compound  space group  theory  volume [Å³/atom]  measured
smirnite (Bi₂O₅Te)  -  r2SCAN+rVV10  16  volume 16.48 Å³/atom (diffraction)
Mn5Ti4O18  C2/m  r2SCAN+U  10  -
Na3PO4  I-42m  r²SCAN  13  -
tetragonal Li-Ti-Pt-In compound LiTiPtIn  #129  r²SCAN  17  -
orthorhombic gold germanide (AuGe)  #63  r²SCAN  21  -
rhombohedral iron rhodium oxide (FeRhO₃)  #148  r2SCAN+U  10  -
delafossite GaCuO₂  #166  r²SCAN  11  volume 11.32 Å³/atom (diffraction)
hexagonal zirconium platinum germanide (ZrPtGe)  #186  r²SCAN  19  ZrPtGe (Pnma): volume 16.91 Å³/atom (295 K, diffraction)
tetragonal Al₂GeTe  #122  HSE06  27  -
trigonal Mo₂SiSe₂S₄  #164  r2SCAN+rVV10  19  -
luzonite-type In₀.₇₅Ga₀.₂₅As  #215  r2SCAN+rVV10  27  -
monoclinic lithium molybdenum oxide (LiMoO₃)  #9  r2SCAN+U  10  -